Simulation summary

At the PBEsol level, rhombohedral NaNbN₂ (No. 166) shows an atomic volume of 11.8 A^3/atom.

According to PBEsol, Nowotny–Juza LiZnAs has a VRH Poisson's ratio of 0.207, a longitudinal wave velocity of the polycrystalline aggregate of 4.980 km s⁻¹, a transverse elastic wave velocity in the polycrystal of 3.026 km s⁻¹ and a Debye temperature derived from elastic moduli of 387.4 K.

According to GW (G0W0 from PBE), wurtzite BeTe has a calculated E_gap of 3.06 eV. In the lab, BeTe (F-43m) shows a band gap of 2.8 eV (indirect).

At the rigid-ion Morse (force field) level, tetragonal SnGeO₄ (No. 119) (-1.5% biaxial strain in the (100) plane) shows an E(ε) − E(0) of 6.055 meV/atom and an average in-plane stress (σxx + σyy)/2 (tensile > 0) of -5.718 GPa.

At the PBE level, trigonal HfZrCN (No. 156) shows a density of states within about 0.2 eV of the Fermi energy of 0.310 states/eV per atom and a Fermi velocity averaged over the Fermi surface of 5.173 10⁵ m/s.

According to PET-OMat-S (machine-learned potential), TiRuAgAl (I-4m2) has a lowest optical-branch frequency at the BZ center (negative for an imaginary mode) of 96.86 cm^-1.

At the PBEsol level, CsCl-type CaPd (No. 221) (remark: doubtful: the k-mesh, or the interpolation on it, may be too coarse) shows a density of states within about 0.2 eV of the Fermi energy of 0.391 states/eV per atom and a Fermi velocity averaged over the Fermi surface of 6.344 10⁵ m/s.

According to PBEsol, zinc-blende AlP (F-43m) (-1.6% biaxial strain in the (110) plane) has a lowest optical-branch frequency at the BZ center (negative for an imaginary mode) of 442.9 cm^-1, a lattice thermal conductivity at 300 K, averaged over x, y and z of 84.80 W/(m·K) and a mean phonon thermal conductivity κph at 300 K, excluding phonon-isotope scattering of 84.80 W/(m·K). Experimentally, unstrained AlP (F-43m) has a thermal conductivity of 0.9 W/(cm K) (300 K).

According to r2SCAN, NiRuAl2 (P4/mmm) has a density of states within about 0.2 eV of the Fermi energy of 0.327 states/eV per atom, a Fermi velocity averaged over the Fermi surface of 5.558 10⁵ m/s, an isotropic shear modulus μ (Hill approximation) of 114.2 GPa, a VRH Young's modulus of 286.2 GPa, a c11 of 314.1 GPa and a c12 of 138.5 GPa.

At the r2SCAN level, tetragonal HfZr₂C₃ (No. 139) shows a calculated E_gap of 0.00 eV.

At the AM05 level, GaB2N2P (I-4m2) shows a directionally averaged hole effective mass (harmonic mean) of 0.329 m0.

According to PET-OMAD-S (machine-learned potential), B2 RuSi has an isotropic shear modulus μ (Hill approximation) of 113.6 GPa, a VRH Young's modulus of 295.8 GPa, a c11 of 455.3 GPa, a c12 of 146.8 GPa, a c44 of 92.36 GPa and a Γ-point frequency of the computational cell's topmost phonon branch of 313.3 cm^-1.

According to CHGNet 0.3.0 (machine-learned potential), rock-salt ZrN (No. 225) (-3% biaxial strain in the (001) plane, other dimensions held) has a lowest optical-branch frequency at the BZ center (negative for an imaginary mode) of 233.2 cm^-1.

According to PBE, Fe (Fm-3m) (remark: doubtful) has a density of states within about 0.4 eV of the Fermi energy of 1.628 states/eV per atom.

According to PBEsol, ScInN2 (R3m) (+1.5% uniaxial strain along [11-20]) has an incompressibility of 139 GPa.

According to PBEsol, trigonal AlBPSb (No. 156) (+2.4% uniaxial strain along [0001], other dimensions held) has an E(ε) − E(0) of 7.400 meV/atom and a uniaxial stress (tension positive) of 5.021 GPa.

According to GW (G0W0 from PBE), galena (PbS) (No. 225) has a calculated direct gap Eg,dir of 0.766 eV. In the lab, it shows a smallest direct gap of 0.41 eV (rocksalt, 300 K, direct).

According to PET-MAD-S 1.6 (machine-learned potential), TiSiC2 (P3m1) has a lowest optical-branch frequency at the BZ center (negative for an imaginary mode) of 236.3 cm^-1.

According to HSE06@PBE, tetragonal Mg₂HgSSe₂ (No. 119) (on the lattice of Cd2HgSSe2) has a calculated E_gap of 1.80 eV.

According to PET-OMat-S (machine-learned potential), tetragonal Hf₂Pd (No. 139) has an atomic volume of 19.6 A^3/atom. As measured, Hf2Pd (I4/mmm) has a volume of 19.48 Å³/atom (diffraction).

At the LDA level, rock-salt CaSe (Fm-3m) shows an incompressibility of 58 GPa. Measurements on it find a bulk modulus of 49 GPa (NaCl type, mean cation polyhedral modulus, equals crystal's by symmetry).

At the PBE+D3(BJ) level, MgZnO2 (P4/mmm) (+3% shear strain between [001] and [100]) (remark: doubtful) shows a directionally averaged hole effective mass (harmonic mean) of 0.758 m0.

According to PBE, tetragonal GaAl₂N₃ (No. 139) (-2.25% biaxial strain in the (100) plane) (remark: doubtful) has a directionally averaged hole effective mass (harmonic mean) of 0.569 m0.

According to PBEsol, trigonal CdBeSSe (No. 156) has a lowest optical-branch frequency at the BZ center (negative for an imaginary mode) of 63.21 cm^-1, a direction-averaged optical dielectric constant of 6.276 and a directionally averaged long-wavelength refractive index of 2.505.

At the PBE level, hexagonal HfWAlC (No. 187) shows an atomic volume of 14.9 A^3/atom.

According to AM05, tetragonal B₃N₂P (No. 119) has a c33 of 568.3 GPa, a c44 of 295.3 GPa, a VRH Poisson's ratio of 0.147, a HV (empirical estimate) of 38.37 GPa, a longitudinal wave velocity of the polycrystalline aggregate of 13.56 km s⁻¹ and a transverse elastic wave velocity in the polycrystal of 8.727 km s⁻¹.

According to PBEsol, 3R-AgInO₂ (at 20 GPa) has a lowest optical-branch frequency at the BZ center (negative for an imaginary mode) of 69.28 cm^-1.

At the LDA (VWN) level, orthorhombic NiB (No. 63) (+3% biaxial strain in the (001) plane, other dimensions held) shows a calculated E_gap of 0.00 eV. As measured, unstrained NiB (Cmcm) has a band gap of 0 eV (metallic, no gap).

According to revTPSS, half-Heusler MgPtSb has an atomic volume of 20.6 A^3/atom.

According to PBEsol, antifluorite Na₂Se has a volumetric mass density of 2.663 g/cm^3, a mean nearest-neighbour distance of 2.936 angstrom, a cell parameter a of 6.780 angstrom and a mean distance d_avg of the 8 nearest atoms from the Se site of 2.936 angstrom. Measurements on it find a density of 2.625 g/cm³ (283 K) and a = 6.809 Å (antifluorite).

According to PET-OMAD-S (machine-learned potential), Al3P2As (P3m1) has an atomic volume of 21.2 A^3/atom.

At the PBEsol level, rock-salt YS (+2% uniaxial strain along [110]) (remark: without LO-TO splitting) shows a highest optical phonon frequency at Γ of 300 cm^-1.